Compound, Space group, System, experiment, Functional, Remark, Result
Sr2HfPtO6, C2/m, +3% biaxial strain in the (001) plane, -, SevenNet-l3i5 (machine-learned potential), -, volume 13.7 A^3/atom
B1 Ga1 In1 P3, "P63mc, no. 186", -, -, AM05, doubtful: it includes the strain energy of another functional's geometry, formation enthalpy -0.01 eV/atom
ordered In0.75Al0.25P0.25Sb0.75, "P3m1, no. 156", -, -, revTPSS, -, electronic density of states near the Fermi level (within about 0.2 eV) 0.048 states/eV per atom
As1 Mg2 N3, "Cmc21, no. 36", -, -, PBEsol, -, mean high-frequency relative permittivity 4.812; zero-frequency electronic refractive index (directional average) 2.194
TaNiAl, Imma, on the lattice of TaAgAl, -, r²SCAN, -, calculated electronic band gap 0.00 eV
As1 Pt2 Te1, "P-6m2, no. 187", -, -, SCAN, -, formation enthalpy -0.30 eV/atom
C1 Ca1 F1 O3 Rb1, "P-6m2, no. 187", -, "C1 Ca1 F1 O3 Rb1 (P-62m): volume = 15.51 Å³/atom (293 K, diffraction)", SevenNet-0+D3(BJ) (machine-learned potential), -, volume 15.2 A^3/atom
ordered Hg0.5Mg0.5Se, "Pmc21, no. 26", +2.4% (001) biaxial strain, -, HSE06, -, frequency of the lowest Γ-point optical mode (negative values denote imaginary frequencies) 24.47 cm⁻¹
Al2 C2 Mo1 Ti3, "P3m1, no. 156", -, -, PBEsol, -, formation enthalpy -0.68 eV/atom
Au1 La2 Ni2, "Immm, no. 71", -, -, PET-OMat-S (machine-learned potential), -, polycrystalline shear modulus in the Voigt-Reuss-Hill approximation 14.47 GPa; Hill-averaged Young's modulus 40.63 GPa; isotropic Poisson ratio (VRH) 0.404; isotropic aggregate V_P 3.115 km s⁻¹; transverse sound velocity v_t of the polycrystalline aggregate 1.252 km s⁻¹; θ_D^el 152.3 K
ordered Cs0.5Rb1.5Te0.75Se0.25, "Fmm2, no. 42", -, -, PBEsol, -, calculated electronic band gap 1.76 eV
Ge1 Ni1 Ti1, "P4/nmm, no. 129", -, -, PBEsol+DMFT, -, maximum dynamically screened moment of a d shell in the paramagnetic state 0.100 μB; instantaneous d-shell moment (maximum over sites) 1.618 μB; quasiparticle mass renormalisation 1.311
WO3, Pm-3m, -, WO3 (P21/c): band gap = 2.68 eV (bulk), HSE06, -, calculated electronic band gap 1.73 eV
Li1 O2 Sb1, "C2/c, no. 15", -, -, DD-r²SCANH, -, calculated electronic band gap 4.35 eV
Be1 Hg2 Te5 Zn2, "R3m, no. 160", -, -, r²SCAN, without LO-TO splitting, highest optical phonon frequency at Γ 466 cm⁻¹
CoPtF6, R-3, at 3 GPa, CoPtF6 (R-3) at ambient pressure: volume = 12.46 Å³/atom (diffraction), r²SCAN, -, volume 11.6 A^3/atom
C1 Sc1 Y1, "P2/m, no. 10", +0.8% axial strain in the [010] direction, -, SCAN, -, calculated electronic band gap 0.00 eV
B1 F5 Na2, "I41/amd, no. 141", -, -, PET-MAD-S 1.6 (machine-learned potential), -, polycrystalline shear modulus in the Voigt-Reuss-Hill approximation 18.57 GPa; Hill-averaged Young's modulus 47.64 GPa; single-crystal elastic constant C11 54.62 GPa; single-crystal elastic constant C12 24.40 GPa; single-crystal elastic constant C13 28.37 GPa; single-crystal elastic constant C33 57.94 GPa
ordered CdS0.25Se0.25Te0.5, "R-3m, no. 166", external pressure of 1.5 GPa, -, SCAN, -, electronic density of states near the Fermi level (within about 0.2 eV) 0.235 states/eV per atom
ordered LuTa0.5Nb0.5O4, "I-4, no. 82", -, -, PBEsol+DMFT, -, calculated electronic band gap 5.03 eV
Cd1 Pb3 S1 Se2 Te1, "Cm, no. 8", -, -, rev-vdW-DF2, -, m_e* 0.22 m0
Ag3 Fr1 S2, "C2/m, no. 12", -, -, PBEsol, -, cell parameter a 10.12 Å; lattice constant b 5.843 Å; unit-cell edge length c 6.298 Å; density 5.449 g/cc; mean NN distance 2.582 Å; mean Ag–neighbor distance (2 nearest neighbors) 2.360 Å
As6 Mg4 Ta1 V1, "Cm, no. 8", -, -, r²SCAN, -, direction-averaged hole mass m_h (harmonic mean) 0.591 m0
Pt1 W1, "Pmma, no. 51", -, -, LAK, "doubtful: the average over energy may be far from the value at the Fermi level itself, and can even change the other way", electronic density of states near the Fermi level (within about 0.2 eV) 0.537 states/eV per atom